First-principles data

| Formula | Symmetry | Case | Theory | Result | expt. |
|---|---|---|---|---|---|
| scacchite (Cl2Mn) | R-3m | - | HSE06 | redshift of the HSE06 gap E_g upon FM alignment of the moments 0.10 eV; HSE06 band gap in the ferromagnetic state 4.63 eV | - |
| RbCrClF2 | Cmcm | - | r²SCAN+U | mass density 3.17 g/cc; ΔE vs. competing phases 59 meV atom⁻¹ | - |
| At4ClCs5 | Amm2 | treated as non-magnetic | r²SCAN+rVV10 | calculated band gap 3.1 eV | - |
| BCrO3 | Pnma | - | r²SCAN+U | maximum altermagnetic spin splitting 0.12 eV; average altermagnetic spin splitting 0.020 eV; energy by which the lowest altermagnetic ordering is favored over its best non-AM competitor 0.3 meV per magnetic atom | - |
| B8LaNa | Cmmm | - | PBE | average volume per atom 11 Å³ per atom | - |
| α-Cr2O3 | - | - | PBE+U | average volume per atom 10 Å³ per atom | volume 9.64 Å³/atom (diffraction) |
| Nb2I2Br5Cl | P1 | - | HSE06 | calculated smallest direct band-gap energy E_g,dir 1.52 eV | - |
| La2MgO6Rh | P21/c | - | PBE | E_form -2.5 eV atom⁻¹ | - |
| RhPtCu2Zn4 | I4/mmm | - | r2SCAN | average volume per atom 13 Å³ per atom | - |
| KSmSn | P4/nmm | - | r2SCAN | E_form -0.5 eV atom⁻¹ | - |
| InO3Ta | Fd-3m | - | r2SCAN | E_form -2.4 eV atom⁻¹ | - |
| Cl15Mo2Os2W | R32 | - | r²SCAN+U+rVV10 | calculated smallest direct band-gap energy E_g,dir 0.34 eV | - |
| B2O6SbY | P-1 | treated as non-magnetic | PBE | E_form -2.4 eV atom⁻¹ | - |
| Na5TlSe4 | I222 | - | r²SCAN+rVV10 | mass density 3.85 g/cc; ΔE vs. competing phases 46 meV atom⁻¹; cohesive energy 2.89 eV atom⁻¹ | - |
| SrReO3 | Pnma | - | r2SCAN | calculated smallest direct band-gap energy E_g,dir 1.54 eV | - |
| Cu2ZnAl3 | Cmcm | - | r2SCAN | average volume per atom 14 Å³ per atom | - |